According to r²SCAN+D3(BJ), MoNbS4 [Amm2] has a density of states within about 0.4 eV of the Fermi level of 0.367 states/eV per atom.
According to GGA-PBEsol, SrCuSe2 [Cmcm] has a volume of 25.4 Å³/atom.
At the SG4 level, La₄MgZn₂ [R3̄m, rhombohedral] shows a density of states within about 0.2 eV of the Fermi level of 1.160 states/eV per atom.
At the TASK level, LuNi₂O₆Ta [R3, rhombohedral] (remark: doubtful) shows a hole mass (harmonic mean over directions) of 6.790 m_e.
According to MN12-L, lithium orthotantalate [Pmn2₁, orthorhombic] (at 7.5 GPa) has a theoretical band gap of 4.65 eV. In experiments on Li3TaO4 (alloy, Fm-3m) at ambient pressure, the band gap is 4.65 eV.
According to PBEsol+SOC, CrIrNiTa [Pmmm, orthorhombic] has a theoretical band gap of 0.00 eV.
According to r²SCAN, AgEuMg₂Si [I4mm, tetragonal] has a density of states within about 0.2 eV of the Fermi level of 1.465 states/eV per atom, a spin polarisation near the Fermi level of 74.32 % and a largest spin moment on one atom of 6.493 μB.
At the SevenNet-l3i5 (machine-learned potential) level, Mo₅V₃ [Im3̄m, cubic] shows a volume of 15.0 Å³/atom.
According to GGA-PBEsol, CHfTa₂ [Cmmm, orthorhombic] has a volume of 15.7 Å³/atom.
According to SCAN, ordered Mg₀.₅Hg₀.₅S [P3m1, trigonal] (at 2 GPa) has a hole mass (harmonic mean over directions) of 0.380 m_e.
According to r²SCAN, CLu₄O₃ [Cmmm, orthorhombic] (-3% biaxial strain in the (001) plane) has a volume of 12.8 Å³/atom.
At the GGA-PBEsol level, Bi₂LiO₆Sc [R3, rhombohedral] shows a formation energy of -1.86 eV/atom.
According to DFT-LDA, Ag₄CO₆Si [Pm, monoclinic] (remark: doubtful: the gap is so narrow that the bands may be crossed or inverted) has a theoretical smallest direct gap of 0.868 eV.
According to DFT-LDA, Y2ZnSnN4 [Pm] (remark: doubtful: it includes the strain energy of another functional's geometry) has a formation energy of -0.94 eV/atom.
According to DFT-LDA, Zr3MnPd4 [P4/mmm] has a density of states within about 0.2 eV of the Fermi level of 0.719 states/eV per atom.
According to GGA-PBEsol, CoNiPd₂Si₄ [Pm, monoclinic] has a volume of 13.1 Å³/atom.